Formula; Symmetry; System; measured; Functional; Remark; Result
orthorhombic Mg5Pt6Al; Immm, orthorhombic; -; -; r2SCAN; -; incompressibility 148 GPa
orthorhombic Mn3Cu2Ag3; Immm, orthorhombic; -; -; PET-OMat-S (machine-learned potential); -; volume per atom 15.2 Å³ per atom
monoclinic C16H6S6; C2/c, monoclinic; at p = 1.5 GPa; -; r2SCAN+D4; -; conduction-band effective mass 2.44 m₀
cubic Li2Se; Pn-3m, cubic; -; -; r2SCAN; doubtful: the cell is unstable against strain in DFT; "C11 17.46 GPa; C12 21.37 GPa; C44 5.58 GPa"
monoclinic BaPbTiSe4; P2_1/m, monoclinic; -; -; LDA; -; calculated bandgap 1.65 eV
monoclinic Pb2Ti4O9F2; C2/m, monoclinic; biaxially strained by -1% in the (010) plane; Pb2Ti4O9F2 (C2/m): a = 14.63, b = 3.83 Å (powder, synchrotron X-ray Rietveld refinement, on the paper's own axes); r2SCAN; -; "lattice parameter a 14.62 Å; cell parameter along the b axis 3.852 Å; cell parameter along the c axis 10.17 Å; crystal density 6.248 g/cm^3; average nearest-neighbor distance 1.985 Å; smallest first-neighbour distance of oxygen 1.769 Å"
tetragonal WFe2AuN; P4/mmm, tetragonal; -; -; LAK; not the ground state; magnetic moment 1.06 μB per atom
tetragonal CaTeSe2; P4mm, tetragonal; -; -; PET-OMat-S (machine-learned potential); -; "C11 57.86 GPa; C12 79.46 GPa; C13 9.11 GPa; C33 62.36 GPa; C44 -1.94 GPa"
rhombohedral LiCa2AgCl6; R3, rhombohedral; -; -; PBEsol; -; calculated minimum direct energy gap 3.656 eV
RbAlS2; P42/m; -; -; LDA; -; "energy relative to the Immm phase 31.38 meV per atom; reciprocal of the direction-averaged inverse hole effective mass 1.587 m₀"
trigonal Ga7AlTe3Se5; P3m1, trigonal; biaxially strained by -0.75% in the (0001) plane; -; rev-vdW-DF2; -; volume per atom 26.8 Å³ per atom
tetragonal GeSiC; I-4m2, tetragonal; biaxially strained by +3% in the (001) plane; -; OFR2; -; DOS within ~0.2 eV of E_F 0.048 states/eV per atom